Calculated properties

compound, space group, system, experiment, theory, remark, result
wurtzite CdS, -, -, band gap = 2.42 eV (bulk), HSE06@PBE, -, theoretical bandgap energy 2.12 eV
Li2MgZnAs2, P-4m2, -, -, PET-OMAD-S (machine-learned potential), -, "modulus of rigidity (Hill average) 37.21 GPa; E_VRH 90.37 GPa; Γ-point frequency of the computational cell's topmost phonon branch 400.8 cm⁻¹; energy of mixing ΔE_mix (reference states: LiZnAs and LiMgAs, both in space group F-43m) 15.27 meV/atom; polycrystalline Poisson's ratio ν (Hill average) 0.214; longitudinal wave velocity of the polycrystalline aggregate 5.150 km/s"
hexagonal La2O3, P-3m1, +0.5% uniaxial strain along [11-20], -, PET-MAD-S 1.6 (machine-learned potential), -, average κ_L at 300 K 3.012 W/(m·K); in-plane (⊥ c) lattice thermal conductivity at 300 K 3.215 W/(m·K); lattice contribution to the c-axis thermal conductivity at 300 K 2.607 W/(m·K); average κ_L at 300 K (isotopically pure) 3.013 W/(m·K)
Ni1 Si2, No. 225, pressurized to 2 GPa, -, DFT (LDA), -, N(E) within ~0.2 eV of E_F 0.288 states/eV per atom; Fermi velocity averaged over the Fermi surface 6.628 10⁵ m/s
Al2 Ga1 P3, No. 119, "+1.6% strain along the [001] axis, no transverse cell relaxation", -, r2SCAN+D3(BJ), -, directional harmonic mean hole mass ⟨1/m_h*⟩⁻¹ 0.329 m_e; energy relative to the unstrained structure 2.197 meV/atom; uniaxial stress (tension positive) 2.208 GPa
B1 C1 Nb1 V1, No. 160, -, -, DFT-PBEsol, -, cell volume per atom 10.3 A^3/atom
α-Sn, No. 227, uniaxial strain ε = -1% along [111], -, DFT (r2SCAN), -, N(E) within ~0.2 eV of E_F 0.030 states/eV per atom; energy relative to the unstrained structure 0.817 meV/atom; uniaxial stress (tension positive) -0.730 GPa
Ag1 Al1, No. 164, -, -, DFT-PBEsol, -, electron-phonon resistivity at 300 K 8.0 μΩ-cm
rock-salt SnSe, No. 225, -, "SnSe (Pnma): transverse speed of sound = 1250 m/s (ultrasonic pulse echo), Debye temperature = 189 K (polycrystal, calorimetric, T^3 term of the low-temperature heat capacity); SnSe (α, Pnma): longitudinal speed of sound = 2717 m/s", DFT-PBEsol, -, longitudinal wave velocity of the polycrystalline aggregate 3.943 km/s; v_t (polycrystal) 2.218 km/s; elastic Debye temperature θ_D 247.2 K
N1 Nb1 Ru1, No. 129, -, -, DFT-PBEsol, without LO-TO splitting, ω_max(Γ) 581 cm⁻¹
HfZrTiN3, I4mm, -, -, DFT-PBE, -, N(E) within ~0.2 eV of E_F 0.337 states/eV per atom
Mo1 Nb1 Ti1, No. 107, -, -, SevenNet-l3i5 (machine-learned potential), doubtful: the cell is unstable against strain in DFT, modulus of rigidity (Hill average) 24.65 GPa; E_VRH 70.49 GPa; elastic constant C11 220.5 GPa; elastic constant C12 142.5 GPa; elastic constant C13 145.4 GPa; elastic constant C33 200.7 GPa
C, Fd-3m, -, "highest zone-centre phonon = 1332 cm⁻¹ (diamond, single crystal, T2g, Raman)", DFT-PBEsol, without LO-TO splitting, ω_max(Γ) 1310 cm⁻¹
anatase-type SnO2, No. 141, -, "SnO2 (tetragonal, P42/mnm): formation enthalpy = -580.7 kJ/mol (298 K)", MACE-MPA-0 (machine-learned potential), -, formation enthalpy -1.75 eV/atom
fluorite CaF2, -, pressurized to 8 GPa, CaF2 (Fm-3m) at ambient pressure: smallest direct gap = 12.1 eV (far-UV reflectance), DFT (r2SCAN), -, theoretical lowest direct bandgap 8.673 eV
LiF, Fm-3m, -, highest zone-centre phonon = 305.2 cm⁻¹, DFT-PBE, without LO-TO splitting, ω_max(Γ) 271 cm⁻¹